Simulation summary

| crystal | space group | system | theory | remark | result | measured |
|---|---|---|---|---|---|---|
| BiSbGa2Te6 | - | two-dimensional crystal, +3% biaxial strain in its plane | LDA | doubtful | ionization energy 5.13 eV | - |
| rhombohedral Mn3AgO4 | R-3c | - | r2SCAN | - | net magnetic moment 0.00 μB/atom | - |
| tetragonal Sr2ZrTiO6 | P4mm | - | SCAN | - | theoretical smallest direct gap 2.708 eV | - |
| zinc-blende cadmium selenide | - | - | PBEsol | - | volume 28.2 Å³/atom | CdSe (P63mc): volume = 28.05 Å³/atom (diffraction) |
| tetragonal Cd7Sn | P4/mmm | - | PET-OMat-S (machine-learned potential) | - | formation energy 0.02 eV/atom | - |
| tetragonal PtAu | P4/mmm | - | PBE | - | bulk modulus 189 GPa | - |
| Ni2NBr | P3m1 | at 15 GPa | r²SCAN+rVV10 | - | density of states within about 0.2 eV of the Fermi level 0.896 states/eV per atom | - |
| monoclinic Si3CO8 | C2 | - | PBE | - | formation energy -2.28 eV/atom | - |
| orthorhombic Ca5Ga2As6 | Pbam | -2.4% biaxial strain in the (100) plane | r2SCAN | - | lattice constant a 11.52 Å; lattice constant b 12.86 Å; lattice constant c 4.053 Å; density 4.367 g/cm³; mean distance to the nearest neighbour 2.658 Å; shortest distance from Ga to its first shell of neighbours 2.461 Å | Ca5Ga2As6 (Pbam): a = 11.357, b = 13.224, c = 4.138 Å (diffraction, on the paper's own axes); unstrained Ca5Ga2As6 (orthorhombic, Pbam): density = 4.218 g/cm³ (X-ray density) |
| GeSi3O8 | P3 | +1.6% uniaxial strain along [0001] | PBE+D3(BJ) | - | mean electron effective mass 0.62 m_e | - |
| tetragonal GaAl2PAs2 | I-4m2 | +1% biaxial strain in the (001) plane | GFN1-xTB (tight binding) | without LO-TO splitting | highest zone-center phonon frequency 383 cm-1 | - |
| trigonal BaBrI | P3m1 | - | LDA | - | elastic constant C33 14.06 GPa; elastic constant C44 7.66 GPa | - |
| trigonal ordered Cd0.5Zn0.5O | P3m1 | +2.4% biaxial strain in the (0001) plane | HSEsol | - | theoretical band gap 1.40 eV | - |
| hexagonal Li7Mg | P-6m2 | +0.8% biaxial strain in the (0001) plane | MACE-MPA-0 (machine-learned potential) | - | volume 20.3 Å³/atom | - |
| trigonal ordered In0.5Ga0.5Se | P3m1 | - | PBEsol+D3(BJ) | - | hole mass (harmonic mean over directions) 0.106 m_e | - |
| cubic palladium | Fm-3m | - | LDA | - | elastic constant C44 87.38 GPa; Poisson's ratio (Hill average) 0.378; longitudinal speed of sound in a polycrystal 4.982 km/s; transverse speed of sound in a polycrystal 2.207 km/s; elastic Debye temperature 306.0 K | C44 = 70.8 GPa (fcc, single crystal), Poisson's ratio = 0.39 (polycrystal, 295 K), longitudinal speed of sound = 4540 m/s, or 4.54 km/s (fcc, 293 K), transverse speed of sound = 1900 m/s, or 1.9 km/s (fcc), Debye temperature = 275 K (fcc, 298 K, calorimetric) |
| tetragonal BaSrZr2O6 | P4/mmm | - | LDA | doubtful: it includes the strain energy of another functional's geometry | formation energy -3.66 eV/atom | - |
| cubic CdPb3Te4 | Pm-3m | +0.8% biaxial strain in the (001) plane | PBEsol | - | energy relative to the unstrained cell 1.556 meV/atom; mean in-plane stress, positive in tension 0.960 GPa | - |
| TiV2NbO8 | C2/m | +2.4% biaxial strain in the (010) plane | PBE | - | longest distance from O to its first shell of neighbours 2.079 Å; strain normal to the (010) plane -1.327 % | - |
| tetragonal TiNb3Ir8 | P-4m2 | - | MACE-MPA-0 (machine-learned potential) | - | lowest optical phonon at the zone centre (negative if imaginary) -82.46 cm⁻¹ | - |
| tetragonal AlCu | P4/mmm | +2% biaxial strain in the (110) plane | PBE | - | volume 13.9 Å³/atom | unstrained AlCu (C2/m): volume = 14.03 Å³/atom (diffraction) |
| rhombohedral ordered Ta0.5Nb0.5Si | R-3m | - | r2SCAN | - | formation energy -0.14 eV/atom | - |
| Nb3AsP2 | Cm | -1% biaxial strain in the (010) plane | PBEsol | - | volume 15.9 Å³/atom | - |
| hexagonal HgGaSeTe | P-6m2 | on the lattice of InGaSeTe | AM05 | - | density of states within about 0.2 eV of the Fermi level 0.494 states/eV per atom | - |